Calculated properties

formula; symmetry; system; functional; mean atomic volume [Å3/atom]; lab value
Sr2TiSnO6; Fm-3m; -; WC; 12.6; -
Ag2 La1 Li1; No. 123; -; PET-OMAD-S (machine-learned potential); 22.9; -
Ni; Fm-3m; -; GGA-PBE; 11.0; volume 10.94 Å³/atom (293 K, diffraction)
La1 Mn2 Si2; No. 139; +3% uniaxial strain parallel to [110]; MACE-MPA-0 (machine-learned potential); 17.7; unstrained La1 Mn2 Si2 (I4/mmm): volume 18.03 Å³/atom (diffraction)
indium nitride; -; -; GGA-PBEsol; 15.5; volume 15.39 Å³/atom (diffraction)
Ir1 Ni1 Si2; No. 31; -; PET-OMat-S (machine-learned potential); 13.5; -
O2 Sn1 Zn1; No. 6; (001)-plane biaxial strain: -0.75%; GGA-PBE; 15.6; -
Ge2 Ru1; No. 64; (001)-plane biaxial strain: +2%; GGA-PBEsol; 16.2; -